First-principles data

Crystal & Symmetry & System & Theory & Remark & Result & expt. \\
\hline
AuCo$_3$Sn$_4$ & #12 & - & DFT (PBE) & - & E$_{form}$ 0.09 eV per atom & - \\
TiMoN$_2$ & #123 & - & SevenNet-l3i5 (machine-learned potential) & - & E$_{form}$ -0.95 eV per atom & - \\
β-NaS & - & under uniaxial strain of -0.5% in the [0001] direction & DFT (PBE) & - & lattice parameter a 4.510 Å; c-axis lattice parameter 10.23 Å; D$_{calc}$ 2.030 g/cm^3; average nearest-neighbor distance 2.537 Å; distance from sulfur to the closest atom in its first coordination shell 2.169 Å; longest S–X distance (X = first-shell neighbor) 2.169 Å & unstrained NaS (β, Li2O2 type, P63/mmc): density 2.05 g/cm³; unstrained NaS (P63/mmc): a = 4.494, c = 10.228 Å (X-ray rotation and powder photographs) \\
MoReS$_4$ & - & free-standing 2D crystal & DFT (r2SCAN) & - & D(E) averaged from about 0.2 eV below to about 0.2 eV above E$_F$ 0.599 states/eV per atom & - \\
Al$_3$P$_2$As & #44 & - & PET-OMat-S (machine-learned potential) & without LO-TO splitting & ω$_{max}$(Γ) 424 cm^-1 & - \\
Janus SnSSe & P3m1 & -1.5% biaxial strain in the (0001) plane & MS2 & - & electron effective mass m* 0.34 m0 & - \\
Sn$_2$ZrS$_6$ & - & free-standing 2D crystal, at the lattice parameters of Sn$_2$GeS$_6$ & DFT (PBEsol) & - & CBM depth below vacuum 5.76 eV & - \\
rutile NbO2 & P42/mnm & - & MACE-MPA-0 (machine-learned potential) & without LO-TO splitting & ω$_{max}$(Γ) 534 cm^-1 & - \\
Ga$_3$AlN$_4$ & #12 & - & GLLB-SC & - & calculated energy gap 2.84 eV & Al0.25Ga0.75N (alloy, amorphous): optical gap 4.1 eV (film, from transmission cutoff near 300 nm, UV-visible transmission) \\
InScN$_2$ & #156 & external pressure of 6 GPa & DFT (PBE) & - & lowest q = 0 optical phonon frequency ν$_{opt}$ (minus sign if imaginary) 120.6 cm^-1; mean clamped-ion dielectric constant 6.802 & - \\
antiperovskite ZnCo$_3$C & - & - & SCAN & doubtful: it includes the strain energy of another functional's geometry & E$_{form}$ 0.08 eV per atom & - \\
HfTa$_2$NbO$_8$ & #44 & under biaxial strain of +1.6% in the (100) plane & MACE-MPA-0 (machine-learned potential) & - & mean atomic volume 12.5 Å^3/atom & - \\